{"compound": "AgInGeS4", "space_group": "Pnma", "system": "(0 1 0) face", "method": "r2SCAN", "surface energy [J/m2]": 0.27}
{"compound": "ordered Mg0.25Cd0.5Zn0.25Te", "space_group": "I-4", "method": "r2SCAN+rVV10", "magnetic moment [μB/atom]": 0.00}
{"compound": "SnGeTeSe", "space_group": "P63mc", "method": "r2SCAN", "theoretical band gap [eV]": 0.00}
{"compound": "Ag2HgGeSe2S2", "space_group": "C2", "system": "(1 0 0) face", "method": "r2SCAN+rVV10", "ionization potential [eV]": 5.29}
{"compound": "RbCa3Ge4", "space_group": "Pmmn", "system": "(001) surface", "method": "r2SCAN", "surface energy [J/m2]": 0.07}
{"compound": "K3PtHS2O6Cl2", "space_group": "Cmc21", "method": "r2SCAN", "magnetic moment [μB/atom]": 0.00}
{"compound": "Co4SiP3", "space_group": "Pm", "system": "(1 0 -1) face", "method": "r2SCAN", "remark": "on the Si side of (10−1), next to Co, P and Si", "energy of H2's fragments side by side in r2SCAN [eV]": -1.00}
{"compound": "Ba2SrTa2O5N2", "space_group": "I4/mmm", "method": "r2SCAN", "formation energy [eV/atom]": -2.64}
{"compound": "Rb3BaSrTaO6", "space_group": "C2", "method": "r2SCAN", "volume [Å³/atom]": 18.2}
{"compound": "Ag7Au11In2", "space_group": "P-3m1", "method": "r2SCAN", "bulk modulus [GPa]": 126}
{"compound": "C-type Y2O3", "method": "HSE06", "volume [Å³/atom]": 14.8, "expt.": "volume 14.89 Å³/atom (diffraction)"}
{"compound": "Ca2Ru2Al2B", "space_group": "I4/mmm", "system": "partner: Al(001), face: (0 0 1)", "method": "a learned potential, on a structure that it relaxed and DFT didn't", "work of adhesion to Al(001) by a learned potential, on a structure that it relaxed and DFT didn't [J/m²]": 1.52}